{"formula": "tetragonal Pb2GeO4", "sg": "I4/mmm", "xc": "LAK", "remark": "doubtful: it includes the strain energy of another functional's geometry", "formation energy [eV/atom]": -1.54}
{"formula": "TiMoCo6", "sg": "P-6m2", "case": "at 8 GPa", "xc": "DFT-r2SCAN", "D(E) averaged from about 0.2 eV below to about 0.2 eV above E_F [states/eV per atom]": 0.766}
{"formula": "orthorhombic AuCu2GeTe4", "sg": "Aem2", "xc": "DFT-PBEsol", "D(E) averaged from about 0.4 eV below to about 0.4 eV above E_F [states/eV per atom]": 0.404, "energy relative to the ordered I-42m structure [meV per atom]": 5.529}
{"formula": "monoclinic NaTiSe4", "sg": "P2_1/c", "case": "+3% biaxial strain in the (010) plane", "xc": "DFT (LDA)", "strain energy per atom [meV per atom]": 8.002, "average in-plane stress (tensile positive) [GPa]": 1.814}
{"formula": "orthorhombic Fe14CoCd", "sg": "Cmmm", "case": "-1.2% biaxial strain in the (001) plane", "xc": "DFT-PBEsol", "remark": "doubtful", "strain energy per atom [meV per atom]": 3.864}
{"formula": "Sr2CaGa2P4", "sg": "P1", "case": "+0.5% uniaxial strain along [100]", "xc": "DFT-r2SCAN", "directional harmonic mean hole mass ⟨1/m_h*⟩⁻¹ [m_e]": 0.352}
{"formula": "Pb2CaB6O12", "sg": "R-3", "case": "-2.25% biaxial strain in the (0001) plane", "xc": "r2SCAN+rVV10", "strain perpendicular to the (0001) plane [%]": 1.823}
{"formula": "Ag3InAl2Se6", "sg": "I-4", "xc": "PET-MAD-S 1.6 (machine-learned potential)", "elastic stiffness constant C44 [GPa]": 21.54, "Poisson's ratio from the Hill-averaged bulk and shear moduli": 0.360, "polycrystalline longitudinal elastic wave velocity v_l [km s⁻¹]": 3.768, "polycrystalline transverse sound velocity [km s⁻¹]": 1.763, "Debye temperature from elastic constants [K]": 200.2}
{"formula": "2H β-GaSe", "experiment": "smallest direct gap 1.97 eV (powder, diffuse reflectance)", "xc": "DFT (LDA)", "calculated minimum vertical band gap [eV]": 0.789}
{"formula": "orthorhombic Mg2Zn3O5", "sg": "Imm2", "case": "-4.5% biaxial strain in the (001) plane", "xc": "DFT-PBEsol", "electron effective mass [m_e]": 0.24}
{"formula": "tetragonal Sc2NiAg", "sg": "P4/mmm", "xc": "SevenNet-0 (machine-learned potential)", "G_Hill [GPa]": 20.77, "E_VRH [GPa]": 57.54, "elastic stiffness constant C11 [GPa]": 113.5, "elastic stiffness constant C12 [GPa]": 66.47, "elastic stiffness constant C13 [GPa]": 71.88, "elastic stiffness constant C33 [GPa]": 105.1}
{"formula": "ZnBi2Te", "sg": "R3m", "xc": "PBEsol+D3", "remark": "without LO-TO splitting", "highest-frequency Γ mode without LO–TO splitting [1/cm]": 184}
{"formula": "antifluorite Mg2Ge", "case": "+1% uniaxial strain along [001]", "experiment": "unstrained Mg2Ge (Fm-3m): refractive index 3.9 (at 550 nm, approximate value)", "xc": "DFT-HSE06", "absorption edge at α = 10 μm⁻¹ [eV]": 2.268, "reflectance at 589 nm [%]": 42.45, "index of refraction at 589 nm": 4.733, "extinction coefficient at 589 nm": 0.160, "index of refraction at 193 nm": 0.673, "extinction coefficient at 193 nm": 2.334}
{"formula": "Na2AlH5", "sg": "P4/mmm", "xc": "DFT-r2SCAN", "a [Å]": 5.339, "c [Å]": 3.384, "mass per unit volume [g/cc]": 1.343, "average nearest-neighbor distance [Å]": 1.923}
{"formula": "rhombohedral In3Al2N2As3", "sg": "R3m", "case": "on the lattice of In3Al2N2P3", "xc": "DFT-r2SCAN", "average nearest-neighbor distance [Å]": 2.212, "mean distance d_avg of the 4 nearest atoms from the As site [Å]": 2.425}
{"formula": "Mo5Ru3Ni2", "sg": "Cm", "case": "at 7.5 GPa", "xc": "DFT-r2SCAN", "a [Å]": 9.916, "lattice constant b [Å]": 2.680, "c [Å]": 10.28, "mass per unit volume [g/cc]": 10.97, "average nearest-neighbor distance [Å]": 2.566, "minimum first-shell distance around Ni [Å]": 2.497}